DFT results

YPd4Al3 (R-3m, no. 166) by r2SCAN -> bulk modulus B0 122 GPa
Cu3Sn (R-3m, no. 166) by r2SCAN -> bulk modulus B0 117 GPa [expt.: Cu3Sn (Pmmn): bulk modulus 113.8 GPa (ultrasonic pulse-echo)]
Ba2HfTiN4 (P4mm, no. 99) by r2SCAN -> bulk modulus B0 111 GPa
Sr2Rh4InGa3 (P-4m2) by r2SCAN -> bulk modulus B0 101 GPa
SbP5 (Cm, no. 8) by r²SCAN+rVV10 -> bulk modulus B0 24 GPa
Ba2Co2Ge2C (P-1, no. 2) by r2SCAN -> bulk modulus B0 55 GPa
L12 MgAg3 by r2SCAN -> bulk modulus B0 88 GPa
Sr4Ti3IrO12 (P4/m, no. 83) by r2SCAN -> bulk modulus B0 188 GPa
AgVP2Se6 (P1) by r²SCAN+rVV10 -> bulk modulus B0 31 GPa
C7H12N2O3 (P-1, no. 2) by r²SCAN+rVV10 -> bulk modulus B0 14 GPa
CrFe3Ir4 (I4/mmm, no. 139) by r2SCAN -> bulk modulus B0 239 GPa
ZrFeCo2 (R-3m, no. 166) by r2SCAN -> bulk modulus B0 154 GPa
ScTiN2 (P4/mmm, no. 123) by r2SCAN -> bulk modulus B0 251 GPa
Ta4Co3 (P6/mmm) by r2SCAN -> bulk modulus B0 216 GPa
Ca2MgAu3Ga4 (P-4m2, no. 115) by r2SCAN -> bulk modulus B0 75 GPa
Mg2AgGaAl (P21/m) by r2SCAN -> bulk modulus B0 63 GPa
MgIrGa (I212121, no. 24) by r2SCAN -> bulk modulus B0 139 GPa
SrZn4 (I4/mmm) by r2SCAN -> bulk modulus B0 56 GPa
VW7 (P4/mmm, no. 123) by r2SCAN -> bulk modulus B0 305 GPa
V2Pd9Sb (P4/mmm, no. 123) by r2SCAN -> bulk modulus B0 172 GPa
Rb2Mn2(SO4)3 (P213, no. 198) by r²SCAN+U -> bulk modulus B0 50 GPa
Nd2W2O7(TeO3)2 (P-1, no. 2) by r2SCAN -> bulk modulus B0 72 GPa
Ga2Al (P4/mmm, no. 123) by r2SCAN -> bulk modulus B0 60 GPa
Ta2FeCoIr2Zn2 (P-4m2) by r2SCAN -> bulk modulus B0 207 GPa